DFT results

Calculations on Mo2Ni [P-3m1] with PBEsol yield a resistivity times mean free path, ρλ (in the basal plane) of 4.759 10⁻¹⁶ Ω m² and a resistivity times mean free path, ρλ (along c) of 12.75 10⁻¹⁶ Ω m².
With rVV10, we obtain for ordered In₀.₅Ga₀.₅N [Pmc2₁] a calculated smallest direct gap of 0.473 eV. When In0.5Ga0.5N (alloy, wurtzite, P63mc) is measured, the band gap is 1.75 eV (film, 295 K, optical absorption).
Calculations on Ni3Cu3Sn2 [Pmm2] with PET-OMat-S (machine-learned potential) yield a volume of 14 Å³/atom.
Calculations on LuScTi2O7 [C2/m] with r2SCAN yield a volume of 14 Å³/atom.
With optB88-vdW, we obtain for BaCaTi2O6 [Fm-3m] (-0.75% biaxial strain in the (111) plane) (remark: doubtful: the result may have an error that comes from the set-up or the analysis) a mean electron effective mass of 0.56 m_e.
With PBE, we obtain for TiPt3SSe7 [Pm] a density of states within about 0.4 eV of the Fermi level of 0.218 states/eV per atom.
Calculations on Y₂Sc₂InN₅ [R3m] (uniaxial strain ε = -2.25% along [0001]) with RPBE yield a hole mass (harmonic mean over directions) of 0.645 m_e.
With PET-OMat-S (machine-learned potential), we obtain for Hf₂ZrC₂N [P3m1] (+2.4% equibiaxial strain in (0001)) a volume of 13 Å³/atom.
With BLYP, we obtain for NbPO₅ (niobium oxyphosphate) [P4/nmm] (remark: doubtful) a hole mass (harmonic mean over directions) of 2.017 m_e.
With PBEsol, we obtain for Zn₄GeSiO₈ [I4̄] an elastic constant C33 of 165.2 GPa, an elastic constant C44 of 60.85 GPa, a Poisson's ratio (Hill average) of 0.360, a longitudinal speed of sound in a polycrystal of 6.085 km/s, a transverse speed of sound in a polycrystal of 2.844 km/s and an elastic Debye temperature of 419.6 K.
With PBE, we obtain for ordered Zr₀.₅Hf₀.₅O₂ [P4̄m2] (+1% equibiaxial strain in (001)) an energy relative to the unstrained cell of 3.662 meV/atom and a mean in-plane stress, positive in tension of 5.257 GPa.
With HSE06, we obtain for MoTiTe4 [P4/mmm] (+0.75% biaxial strain in the (001) plane) a net magnetic moment of 0.5 μB/atom.
Calculations on Sr2NbTiO6 [P4/mmm] with PBE yield a density of states within about 0.2 eV of the Fermi level of 0.194 states/eV per atom.
With PBE, we obtain for spinel magnesium gallate a calculated smallest direct gap of 3.128 eV.
Calculations on GdPt₃ [Pm3̄m] (lattice parameters set to GdIr₃ values) with PBEsol yield a calculated band gap of 0.0 eV.
Calculations on KInOSe [Pmm2] (-1.2% uniaxial strain along [100]) with MACE-MPA-0 (machine-learned potential) yield a volume of 26 Å³/atom.
With LDA, we obtain for Cd₂HgF₆ [Immm] (+2% equibiaxial strain in (100)) a longest distance from Cd to its first shell of neighbours of 2.342 Å and a strain normal to the (100) plane of -2.488 %.
Calculations on AlBNP [P3m1] with LDA yield a volume of 11 Å³/atom.
With r2SCAN, we obtain for alpha-titanium [P6₃/mmc] (-1.6% equibiaxial strain in (0001)) a volume of 17 Å³/atom. In the lab, unstrained Ti (P63/mmc) shows a volume of 17.66 Å³/atom (diffraction).
Calculations on PbGe₂ [P6̄m2] with rSCAN yield a density of states within about 0.4 eV of the Fermi level of 0.191 states/eV per atom.
With HSE06@PBE, we obtain for MgGeO₂ [P4mm] a calculated band gap of 2.3 eV.
Calculations on SnPbO2 [Cmc21] with rev-vdW-DF2 yield a hole mass (harmonic mean over directions) of 1.395 m_e.
With HSE06@PBE, we obtain for rock-salt ZnO [Fm-3m] (+3% biaxial strain in the (001) plane) a calculated smallest direct gap of 3.124 eV. When unstrained ZnO (P63mc) is measured, the band gap is 3.2 eV (300 K).
Calculations on In₂GaAlO₆ [R3] (uniaxial strain ε = +1.2% along [11̄00]) with MACE-MPA-0 (machine-learned potential) yield an energy relative to the unstrained cell of 1.137 meV/atom and a uniaxial stress, positive in tension of 2.747 GPa.
Calculations on an ultrathin sheet of AgBP₂S₆ (isotropic in-plane strain of +0.75%) with PBE yield a hole mass (harmonic mean over directions) of 0.849 m_e, an energy relative to the unstrained cell of 0.739 meV/atom and a mean in-plane stress, positive in tension of 0.459 N/m.
With LDA, we obtain for GaB₂N₂Sb [P3m1] a density of states within about 0.2 eV of the Fermi level of 0.157 states/eV per atom.
Calculations on Mg₃CO [Cmme] with LDA yield a density of states within about 0.2 eV of the Fermi level of 0.080 states/eV per atom.
Calculations on NbWMo₂S₈ [Pmm2] ([100], [001] shear strain component = +4.5%) with rev-vdW-DF2 yield a density of states within about 0.4 eV of the Fermi level of 0.303 states/eV per atom, an energy relative to the unstrained cell of 8.914 meV/atom and a shear stress of 3.553 GPa.
Calculations on an ultrathin sheet of ordered In₀.₅Ga₀.₅Se (isotropic in-plane strain of +1.5%) with HSE06 yield a calculated band gap of 1.9 eV.
With PBE+D3, we obtain for ZnGeNAs [P3m1] a volume of 17 Å³/atom.
With PBEsol, we obtain for Au₃Zn [Pm3̄m] a bulk modulus of 159 GPa.
With PBE, we obtain for LaAgSTe [P2₁/c] (-1.6% equibiaxial strain in (010)) an energy relative to the unstrained cell of 3.856 meV/atom and a mean in-plane stress, positive in tension of -1.505 GPa.